DFT results

At the DFT-r2SCAN level, Pd9ZnIn2 in P4/mmm, #123 shows a Re(ε) at 633 nm of -11 and an imaginary part of the dielectric constant at a wavelength of 633 nm of 27.

According to DFT-r2SCAN, TaCu in P4/nmm, #129 has a K0 of 187 GPa.

At the DFT-r2SCAN level, Sc3As2 in Pnma shows a density of electronic states at εF of 0.58 per eV per atom.

According to r²SCAN+rVV10, C16H14N4O2 in P-1, #2 has a mean atoms-in-molecules (AIM) charge on C of 0.24 e, a mean atoms-in-molecules (AIM) charge on H of 0.16 e, a mean atoms-in-molecules (AIM) charge on O of -1.23 e and a mean atoms-in-molecules (AIM) charge on N of -0.89 e.

According to DFT-r2SCAN, La2NiPtP2 in P-6m2, #187 has a shortest Ni–P distance of 2.38 Å, a shortest Pt–P distance of 2.38 Å and a shortest La–Ni distance of 3.11 Å.

At the r²SCAN+rVV10 level, C14H26N2O12Zn in P-1 shows a conduction-band effective mass along a of 1.9 m₀ and a me* at 11° from [01−1] of 48 m₀.

According to r²SCAN+rVV10, FrCuUSe3 in Cmcm, #63 has a valence-band effective DOS at 300 K of 2.5e+20 cm⁻³, a separation of the two highest valence bands in the VBM spin channel of 0.00 eV and an energy separation between the spin-up and spin-down valence-band maxima of 0.56 eV.

According to r²SCAN+U+rVV10, manganese(II) tetrafluoroborate in C2/m, #12 has an atomic volume of 11.1 A^3/atom. When Mn(BF4)2 (Pnma) is measured, the volume is 11.58 Å³/atom (diffraction).